DFT results

CdS₂Zn (P3m1) by PBE+D3(BJ) => average volume per atom 22.2 Å³ per atom
AlAsGaP (Pmm2), superlattice with a 1 + 1 repeat by LDA => average volume per atom 21.2 Å³ per atom
H₇Hf₂OZr₂ (Pm), superlattice with a 2 + 2 repeat by SevenNet-l3i5 (machine-learned potential) => average volume per atom 9.8 Å³ per atom
WHfO4 (Cmmm) by PET-OMAD-S (machine-learned potential) => average volume per atom 11.8 Å³ per atom
PdPtAu2 (P-6m2), 2 + 2 superlattice by EAM (force field) => average volume per atom 16.0 Å³ per atom
Cu₃Ir₂Ni₃ (P2/m), superlattice with a 1 + 1 repeat by PET-OMat-S (machine-learned potential) => average volume per atom 12.4 Å³ per atom
SeTeZn₂ (P3m1) by Stillinger-Weber (force field) => average volume per atom 25.6 Å³ per atom
chalcopyrite AgAlS2 (I-42d) by PET-OMAD-S (machine-learned potential) => average volume per atom 20.7 Å³ per atom; vs lab value: volume = 20.80 Å³/atom (diffraction)
Fe₄Sb₂SeTe (P6̄m2), superlattice with a 1 + 1 repeat by MACE-MPA-0 (machine-learned potential) => average volume per atom 17.1 Å³ per atom
RuRhNi2 (P3m1) by PET-OMat-S (machine-learned potential) => average volume per atom 12.6 Å³ per atom
Cd₄SSe₂Te (P3m1), superlattice with a 3 + 3 repeat by Stillinger-Weber (force field) => average volume per atom 28.4 Å³ per atom
Ti2TaNbRu4 (P4/mmm), 2 + 2 superlattice by MACE-MPA-0 (machine-learned potential) => average volume per atom 15.2 Å³ per atom
RuPtNi2Si2Ge2 (Pm), 1 + 1 superlattice by MACE-MPA-0 (machine-learned potential) => average volume per atom 14.2 Å³ per atom
rutile vanadium(IV) oxide by MACE-MPA-0 (machine-learned potential) (remark: doubtful: it relaxed to a cell whose proportions differ from the given one's by over 8%) => average volume per atom 10.3 Å³ per atom; vs lab value: volume = 9.77 Å³/atom (diffraction)
MoS₄W (P6̄m2) by r2SCAN+rVV10 => average volume per atom 18.1 Å³ per atom
AlGa₂InSb₄ (Pmm2), superlattice with a 3 + 3 repeat by PBE => average volume per atom 31.7 Å³ per atom